* CaPd2As2, (100) surface slab, ~9 Å thick, indexed on the ordered crystal's axes: PBE calculated band-gap energy 0.0 eV
* Sn2Sb2Se5 (Cm), (010) face, 8.9 Å thin film: LDA calculated band-gap energy 0.2 eV
* Rb2Sn2O3 (R-3m): PBE0 calculated band-gap energy 2.3 eV
* Pb2HfSnO6 (P4mm): HSE06 calculated band-gap energy 3.6 eV
* Li3AuS2 (Ibam): PBEsol calculated band-gap energy 1.9 eV
* In2Ga2AlAs5 (R3m), (11-20) surface, 6.2 Å film: LDA calculated band-gap energy 0.3 eV
* ordered HgS0.5Se0.5 (P3m1), (11-20) face, 8.5 Å thin film: PBE calculated band-gap energy 0.9 eV
* BaN2 (C2/c): PBE calculated band-gap energy 0.0 eV
* BiSbSeTe2 (C2/m), two-dimensional (2D) nanosheet, number of layers: 1: LDA calculated band-gap energy 0.8 eV
* nitratine (NaNO3): HSE06 calculated band-gap energy 5.0 eV
* zinc blende CdSe, (110) face, 13.2 Å thin film: HSE06@PBE calculated band-gap energy 1.8 eV [experimental value: bulk CdSe (zincblende, F-43m): band gap 1.7 eV (300 K)]
* wurtzite MgO (P63mc), (10-10) face, 5.7 Å thin film: HSE06 calculated band-gap energy 4.4 eV [experimental value: bulk MgO (magnesia, Fm-3m): band gap 7.8 eV]
* SnSe2, two-dimensional (2D) nanosheet: PBEsol calculated band-gap energy 0.7 eV
* Na3CuI4 (P-43m): r2SCAN calculated band-gap energy 2.6 eV
* Li2Pd7Pt5Cd2 (I-42m): r2SCAN calculated band-gap energy 0.0 eV
* RbNaO6 (I222): PBE (remark: doubtful: the gap is so narrow that the bands may be crossed or inverted) calculated band-gap energy 0.1 eV
* β-Ge3N4 (P63/m), (0001) face, 7.7 Å thin film: HSE06@PBE calculated band-gap energy 2.0 eV
* TaWMo2Si8 (Cmm2), (010) face, 7.9 Å thin film: PBEsol calculated band-gap energy 0.0 eV
* InGa2P3 (Imm2), (010) face, 11.8 Å thin film: PBE (remark: doubtful: the k-points may have missed a band edge, or a crossing of bands) calculated band-gap energy 0.9 eV
* HfSiO4 (F-43m), (110) face, 11.6 Å thin film: vdW-DF-cx calculated band-gap energy 0.9 eV [experimental value: bulk HfSiO4 (amorphous): band gap 6.0 eV]
* SnSSe (P63mc), two-dimensional (2D) nanosheet, 2L: HSEsol calculated band-gap energy 1.4 eV [experimental value: SnSSe (alloy, P-3m1): band gap 1.59 eV (nanostructure, diffuse reflectance)]
* ordered RbBr0.5I0.5 (P4/mmm): HSE06@PBE calculated band-gap energy 5.0 eV
* KYC4 (C2/m): HSEsol calculated band-gap energy 3.4 eV
* cubic Rb2KCrF6: HSE06 calculated band-gap energy 6.0 eV